- monoclinic K1 S1 Se1 Y1 [C2/m, no. 12]: PET-OMat-S (machine-learned potential) E_f -1.80 eV per atom
- monoclinic Ge4 Pb1 S2 Sn1 Te4 [Cm, no. 8]: DD-PBE0 calculated direct band gap 0.786 eV
- MnFeGa2 [Fm-3m]: DFT-PBEsol DOS within ~0.2 eV of EF 1.054 states/eV per atom, mean magnitude of the group velocity on the Fermi surface 2.121 10⁵ m/s, spin polarization near EF -69.88 %, VRH shear modulus G 41.52 GPa, VRH Young's modulus 115.1 GPa, second-order elastic constant C11 182.1 GPa
- tetragonal Ga2 O6 Pb3 [I4/mmm, no. 139]: GW (G₀W₀@r²SCAN) calculated VBM–CBM gap 2.19 eV
- tetragonal Ca2 Cl2 F1 H1 [P-4m2, no. 115]: DFT-HSE06 calculated VBM–CBM gap 5.62 eV
- cubic Co1 Ga1 [P2_13, no. 198]: DFT-HSE06 magnetic moment per atom 0.74 μB per atom
- GeSnS2Te2 [P3m1]: rVV10 E_f -0.19 eV per atom
- trigonal Ga1 N3 Sc2 [P-3m1, no. 164], (0001)-plane biaxial strain: +0.5%: DFT-HSE06 calculated direct band gap 3.226 eV
- hexagonal C1 Mo2 Sn1 [P-6m2, no. 187]: BLYP DOS within ~0.2 eV of EF 0.803 states/eV per atom, mean magnitude of the group velocity on the Fermi surface 3.903 10⁵ m/s
- Y2ScMg [P4mm]: DFT-PBEsol V/N 26.9 Å³/atom
- trigonal Al1 As2 Ga1 [P3m1, no. 156], (0001)-plane biaxial strain: +0.5%: DFT-PBEsol V/N 23.0 Å³/atom
- orthorhombic Be1 Ca1 P2 Sr1 [Cmc2_1, no. 36]: DFT-r2SCAN calculated VBM–CBM gap 1.06 eV
- Sc3SnTe2 [Immm]: DFT-r2SCAN crystallographic density Dx 5.496 g cm⁻³, average distance from each atom to its closest neighbor 2.906 angstrom, lattice constant a 4.168 angstrom, cell length b 5.877 angstrom, lattice parameter c 12.55 angstrom, mean distance between the tin site and the 6 closest atoms 2.894 angstrom
- tetragonal Cu1 Ni2 W1 [P4/mmm, no. 123]: vdW-DF-C09 DOS within ~0.2 eV of EF 0.560 states/eV per atom, mean magnitude of the group velocity on the Fermi surface 4.171 10⁵ m/s
- trigonal Mo3 S3 Se2 Te1 [P3m1, no. 156]: GFN1-xTB (tight binding) (remark: doubtful: it relaxed to a cell whose proportions differ from the given one's by over 8%) harmonic average of the effective mass of holes over crystal directions 0.900 m_e, VRH shear modulus G 32.96 GPa, VRH Young's modulus 82.44 GPa, second-order elastic constant C11 144.5 GPa, second-order elastic constant C12 22.93 GPa
- rhombohedral Au1 Ca2 Zn3 [R-3m, no. 166]: DFT-r2SCAN c-axis resistivity–mean free path product 12.86 10⁻¹⁶ Ω m²
- Sr2Bi2S5 [C2/m]: DFT-PBEsol harmonic average of the effective mass of holes over crystal directions 0.305 m_e, VRH shear modulus G 18.60 GPa, VRH Young's modulus 50.04 GPa, frequency of the highest optical mode at Γ in the computed cell 270.5 cm⁻¹, Poisson's ratio from the Hill-averaged bulk and shear moduli 0.345, speed of sound (longitudinal, polycrystalline) 3.965 km/s
- trigonal B1 Mg2 [P-3m1, no. 164]: PET-OMat-S (machine-learned potential) (remark: without LO-TO splitting) highest optical phonon frequency at Γ 701 cm⁻¹
- rhombohedral As1 At3 [R-3, no. 148]: B1WC calculated direct band gap 2.523 eV
- 2H-tin disulfide [P-3m1, no. 164], +1.5% [1-100]/[0001] shear strain: PET-MAD-S 1.6+D3(BJ) (machine-learned potential) strain energy 0.203 meV per atom, shear stress component 0.169 GPa
- orthorhombic K1 Rb1 Se2 Zn1 [Ima2, no. 46]: MACE-MPA-0+D3(BJ) (machine-learned potential) E_f -1.07 eV per atom
- Pb3Ge2S2Se3 [R3m]: LC-ωPBE V/N 25.9 Å³/atom
- tetragonal Cu1 Ir2 W1 [I4/mmm, no. 139]: PET-OMat-S (machine-learned potential) E_f -0.17 eV per atom
- tetragonal Au1 Br2 Cs3 [I4/mmm, no. 139]: rev-vdW-DF2 second-order elastic constant C13 1.87 GPa, second-order elastic constant C33 29.90 GPa, second-order elastic constant C44 2.66 GPa, Poisson's ratio from the Hill-averaged bulk and shear moduli 0.289, speed of sound (longitudinal, polycrystalline) 2.083 km/s, transverse elastic wave velocity in the polycrystal 1.135 km/s
- Al3BSb4 [Pmm2]: DFT-HSE06 calculated VBM–CBM gap 0.82 eV
- BaCaBiH [P-6m2]: DFT (LDA) V/N 27.4 Å³/atom
- AlSb [F-43m]: optB88-vdW V/N 30.2 Å³/atom; vs experimental value: volume 28.86 Å³/atom (diffraction)
- Ti3Mo2 [R-3m], +2% biaxial strain in the (0001) plane, other dimensions held: DFT-r2SCAN average distance from each atom to its closest neighbor 2.665 angstrom, shortest bond length from Ti to its first coordination sphere 2.720 angstrom, maximum first-shell bond length around titanium 3.251 angstrom
- zinc-blende InP [F-43m]: r²SCAN+D3(BJ) calculated direct band gap 1.013 eV; vs experimental value: band gap 1.35 eV (cubic (-43m))
- hexagonal close-packed ruthenium, +3% [0001] uniaxial strain, lateral dimensions fixed: MACE-MPA-0 (machine-learned potential) (remark: without LO-TO splitting) highest optical phonon frequency at Γ 162 cm⁻¹
- trigonal potassium hexahydridosilicate [P-3m1, no. 164]: DFT-PBEsol electron effective mass m* 0.43 m_e
- tetragonal Mo2 Ni1 Si2 [P4/mbm, no. 127]: DFT (LDA) V/N 12.9 Å³/atom